Calculated properties

thortveitite-type In2O7Si2 | PW91 | calculated energy band gap: 2.81 eV
WMo3S4Se4 [Cm], +4.5% uniaxial strain along [001] | PBE+D3(BJ) | calculated energy band gap: 0.64 eV
CNb2O [P-6m2], +4.5% shear deformation between [11-20] and [1-100] | PBEsol | calculated energy band gap: 0.00 eV
O9Pb3Ti2Zr [Pm] | PBEsol | calculated energy band gap: 2.03 eV
InF3 [R-3c] | PBE0 | calculated energy band gap: 6.85 eV [observed: band gap = 8.2 eV]
ordered Ga0.875Al0.125As [Cm], -1% biaxial strain parallel to (100) | HSE06@PBE | calculated energy band gap: 1.05 eV
Se4SnV [P3m1], -1% biaxial strain parallel to (0001) | PBE+D3(BJ) | calculated energy band gap: 0.00 eV
GaInO4Zn [R3m], +1% axial strain in the [11-20] direction | r2SCAN | calculated energy band gap: 1.54 eV [observed: unstrained GaInO4Zn (R-3m): band gap = 3.27 eV (powder, optical gap)]
ordered ZrGe0.75Sn0.25 [P3m1], +2.4% biaxial strain parallel to (0001) | r2SCAN | calculated energy band gap: 0.00 eV
ordered PbHf0.5Ti0.5O3 [P4/mmm] | PBE0 | calculated energy band gap: 3.56 eV
C2SiTi [P3m1] | HSE06 | calculated energy band gap: 1.69 eV
TaNi3GeSi3 [Pm], +1.5% biaxial strain in the (001) plane, other dimensions held | PBEsol | calculated energy band gap: 0.00 eV
ordered Ga1.5Al0.5Se3 [Cm] | HSE06@PBE | calculated energy band gap: 1.27 eV
Ta2NbSi6 [C222], +3% biaxial strain in the (001) plane, other dimensions held | TPSS | calculated energy band gap: 0.00 eV
BiSbSe3, two-dimensional structure | PBE0@PBE | calculated energy band gap: 1.64 eV
MoSTe [R3m] | HSE06@PBE | calculated energy band gap: 0.75 eV
fluorite O2Zr | AM05 | calculated energy band gap: 3.25 eV [observed: band gap = 5.7 eV (cubic)]
O3PbZr [I4/mcm] | LDA | calculated energy band gap: 2.09 eV
ordered HfPtS0.5Se3.5 [P3m1], +1.5% biaxial strain parallel to (0001) | PBE+D3(BJ) | calculated energy band gap: 0.00 eV
defect chalcopyrite CdGa2Te4, +1.2% biaxial strain parallel to (001) | r2SCAN+D3(BJ) | calculated energy band gap: 1.64 eV
Al4As3N [P-43m], using the Ga4As3N cell parameters | r2SCAN | calculated energy band gap: 0.31 eV
wurtzite AlN [P63mc], -1.5% uniaxial strain along [11-20] | r2SCAN | calculated energy band gap: 4.83 eV [observed: unstrained AlN (adamantine, P63mc): band gap = 6.2 eV (300 K)]
ordered Hg0.5Zn0.5Te [P-4m2] | GW (G₀W₀@PBE) | calculated energy band gap: 0.68 eV
Ba2O6SnTi [P4/mmm], -0.8% biaxial strain parallel to (100) | PBEsol | calculated energy band gap: 1.85 eV